Computed values

Crystal & Space group & Theory & Result & observed \\
\hline
chalcopyrite-type ZnSnP$_2$ & - & OFR2 & isotropic shear modulus 41.2 GPa; isotropic Young's modulus 104 GPa; isotropic Poisson's ratio 0.260; elastic constant C11 108 GPa; elastic constant C12 54.3 GPa; elastic constant C13 53.3 GPa & - \\
Eu3Fe5O12 & Ia-3d & r²SCAN0 & isotropic shear modulus 82.4 GPa; isotropic Young's modulus 213 GPa; isotropic Poisson's ratio 0.293; elastic constant C11 287 GPa; elastic constant C12 114 GPa; elastic constant C13 114 GPa & shear modulus 74.5 GPa (garnet, 298 K, Hill average of single-crystal stiffnesses), Young's modulus 192.6 GPa (garnet, 298 K, Hill average of single-crystal stiffnesses), Poisson's ratio 0.293 (garnet, 298 K, Hill average of single-crystal stiffnesses), C11 251 GPa (garnet, single crystal, 300 K), C12 107 GPa (garnet) \\
pyrite FeS$_2$ & No. 205 & r²SCAN0 & isotropic shear modulus 135 GPa; isotropic Young's modulus 296 GPa; isotropic Poisson's ratio 0.0943; elastic constant C11 341 GPa; elastic constant C12 12.0 GPa; elastic constant C13 12.0 GPa & shear modulus 125.8 GPa (pyrite, isotropic mean value for mineral), Young's modulus 299.9 GPa (pyrite), Poisson's ratio 0.15 (pyrite, isotropic polycrystalline average), C11 381.8 GPa (cubic, single crystal), C12 31 GPa (single crystal, 300 K) \\
Th3P4-type La$_3$S$_4$ & - & r²SCAN+rVV10 & isotropic shear modulus 31.2 GPa; isotropic Young's modulus 83.2 GPa; isotropic Poisson's ratio 0.334; elastic constant C11 124 GPa; elastic constant C12 63.4 GPa; elastic constant C13 63.4 GPa & - \\
sylvanite (AgAuTe$_4$) & - & vdW-DF3-opt2 & isotropic shear modulus 22.1 GPa; isotropic Young's modulus 55.6 GPa; isotropic Poisson's ratio 0.258; elastic constant C11 64.0 GPa; elastic constant C12 31.1 GPa; elastic constant C13 23.0 GPa & - \\
AuIn2 & Fm-3m & LDA & isotropic shear modulus 22.6 GPa; isotropic Young's modulus 61.8 GPa; isotropic Poisson's ratio 0.366; elastic constant C11 102 GPa; elastic constant C12 64.3 GPa; elastic constant C13 64.3 GPa & - \\
B1 CrN & - & optB86b-vdW & isotropic shear modulus 155 GPa; isotropic Young's modulus 389 GPa; isotropic Poisson's ratio 0.253 & Young's modulus 400 GPa (298 K); CrN (Fm-3m): Poisson's ratio 0.22 (film) \\
rhombohedral B$_4$C & - & optB86b-vdW & isotropic shear modulus 174 GPa; isotropic Young's modulus 416 GPa; isotropic Poisson's ratio 0.194; elastic constant C11 496 GPa; elastic constant C12 116 GPa; elastic constant C13 74.8 GPa & shear modulus 191 GPa (typical polycrystalline ceramic, density 2.52 g/cm3), Young's modulus 448 GPa (rhombohedral), Poisson's ratio 0.188 (ceramic, 298 K, hot-pressed, 97% purity, about 99% dense, unstressed, ultrasonic pulse-echo) \\